DFT results

ZnBeGe$_{2}$N$_{4}$ (Pc) by HSE => calculated bandgap 3.99 eV
Zn$_{3}$Ta$_{2}$O$_{8}$ (C2/c) by DD-r2SCANH with spin-orbit coupling => calculated bandgap 6.47 eV; vs experiment: band gap = 4.5 eV (powder, UV-Vis diffuse reflectance)
Cu2CdSiSeS3 (Cm) by an optimally tuned hybrid with spin-orbit coupling => calculated bandgap 2.39 eV
magnesium orthotitanate (Mg$_{2}$TiO$_{4}$) (P4$_{1}$22) by r2SCAN+U => calculated bandgap 4.10 eV
CaCdSe$_{2}$ (P4/nmm) by HSEsol => calculated bandgap 1.85 eV
scheelite-type sodium yttrium molybdate (I$\bar{4}$) by HSE => calculated bandgap 4.66 eV
CuMg$_{3}$O$_{4}$ (I4/mmm) by HSE => calculated bandgap 0.77 eV
rutile iron(II) fluoride (P4$_{2}$/mnm) by r²SCAN => calculated bandgap 1.28 eV